DFT results

crystal  symmetry  case  method  calculated smallest direct gap [eV]  experiment
SrCu2O2  I41/amd, No. 141  -  r2SCAN+rVV10  2.03  band gap = 3.2 eV (p-type)
Tl4CdI6  P4/mnc, No. 128  after r2SCAN+rVV10 structural relaxation  PBE0  3.23  band gap = 2.8 eV
chalcopyrite CuInTe2  -  after r2SCAN+rVV10 structural relaxation  B3LYP  1.22  band gap = 0.96 eV
Na2CdSnS4  C2, No. 5  -  r2SCAN, corrected for spin-orbit coupling  2.45  -
tetragonal Na3PS4  -  -  vdW-DF3-opt2  2.08  band gap = 4.05 eV (powder, UV-vis diffuse reflectance)
Cs2AgVS4  Fddd, No. 70  after r2SCAN+rVV10 structural relaxation  TASK  1.97  -
InVO4  Cmcm, No. 63  -  PBE0  5.60  -
Ag2In2GeSe6  Cc, No. 9  -  SCAN  0.74  band gap = 1.55 eV (300 K, optical absorption edge)
rocksalt SmTe  Fm-3m, No. 225  valence configuration includes 4f  HSE06  0.82  band gap = 0.63 eV (cubic, 4f-5d transition)
RuSe2  Pa-3  -  r2SCANh  1.48  -
zincblende BAs  -  -  HSE06  4.12  smallest direct gap = 4.12 eV (zinc blende, 300 K, spectroscopic ellipsometry)
Cs4Ge(P2Se6)2  Pca21, No. 29  after r2SCAN+rVV10 structural relaxation  G₀W₀@r2SCAN  2.72  -
GaCl3  C2/m, No. 12  -  HSE06  5.85  -
MnGeP2 chalcopyrite  -  using the r²SCAN-relaxed structure  CAM-B3LYP  5.09  -
BeTe  F-43m, No. 216  using the r²SCAN-relaxed structure  B3LYP  4.97  smallest direct gap = 4.2 eV
Ca2CuO3  Immm  -  r2SCANh  2.88  -